Calculated properties

Calculations on monoclinic Al3As5Ga3Sb (Cm, #8) (+1% biaxial strain parallel to (001)) with mBJ yield a direction-averaged hole mass m_h (harmonic mean) of 0.243 m0. Calculations on vacancy-ordered double perovskite rubidium hexabromostannate (-2.25% biaxial strain parallel to (001)) with GLLB-SC (remark: doubtful) yield a direction-averaged hole mass m_h (harmonic mean) of 1.173 m0. Calculations on orthorhombic Al3As2GaSb2 (Cmm2, #35) ((001)-plane biaxial strain: +3.6%, cell clamped out of plane) with PBEsol (remark: doubtful: the gap is so narrow that the bands may be inverted) yield a direction-averaged hole mass m_h (harmonic mean) of 0.070 m0. With PBE, we obtain for orthorhombic ordered In0.5Ga0.5P (Pmc21, #26) a direction-averaged hole mass m_h (harmonic mean) of 0.178 m0. With AM05, we obtain for rhombohedral C2SiTi (R3m, #160) a direction-averaged hole mass m_h (harmonic mean) of 1.394 m0. Calculations on orthorhombic BrClTi (Fddd, #70) with PBE (remark: doubtful) yield a direction-averaged hole mass m_h (harmonic mean) of 3.061 m0. With PBE, we obtain for an ultrathin sheet of ordered Sb2Se2.5S0.5 (uniaxial strain ε_yy = +1.6%, y in-plane and ⊥ shortest lattice vector) a direction-averaged hole mass m_h (harmonic mean) of 0.786 m0, an energy difference ΔE with respect to the unstrained lattice of 0.029 meV/atom and a 2D uniaxial stress σ (positive in tension) of 0.176 N/m. With PBEsol, we obtain for alpha-Si3N4 (P31c) (-1% uniaxial strain along [11-20]) (remark: doubtful) a direction-averaged hole mass m_h (harmonic mean) of 1.384 m0. With r2SCAN, we obtain for rhombohedral Al2CaO6Zr (R32, #155) (in the CaAl2TiO6 lattice) (remark: doubtful) a direction-averaged hole mass m_h (harmonic mean) of 1.798 m0. With PBEsol, we obtain for hexagonal AlC2Nb (P63mc, #186) (in the GaNbC2 lattice) a direction-averaged hole mass m_h (harmonic mean) of 0.788 m0. Calculations on Ba3TiO5 (I4/mcm) (+0.5% biaxial strain in the (110) plane) with PBE (remark: doubtful) yield a direction-averaged hole mass m_h (harmonic mean) of 1.312 m0. Calculations on Sc2Ga2AlN5 (R3m) with PBEsol yield a direction-averaged hole mass m_h (harmonic mean) of 0.674 m0. With PBEsol, we obtain for orthorhombic ordered Ga0.8Al0.2As (Imm2, #44) (-2.25% axial strain in the [100] direction) a direction-averaged hole mass m_h (harmonic mean) of 0.099 m0, an energy difference ΔE with respect to the unstrained lattice of 4.142 meV/atom and a uniaxial stress σ (positive in tension) of -2.589 GPa. Calculations on tetragonal manganese dioxide (P42nm, #102) with PBEsol+U yield a direction-averaged hole mass m_h (harmonic mean) of 1.677 m0 and a largest single-site spin moment (m_max) of 3.020 μ_B. Measurements on MnO2 (rutile, P42/mnm) find an ordered moment of 2.34 μB (for Mn, neutron scattering). Calculations on monoclinic HfIn2O7Si (Cm, #8) with PBEsol (remark: doubtful) yield a direction-averaged hole mass m_h (harmonic mean) of 2.713 m0. Calculations on rhombohedral zinc silicon nitride (R3m, #160) with PBE yield a direction-averaged hole mass m_h (harmonic mean) of 0.593 m0.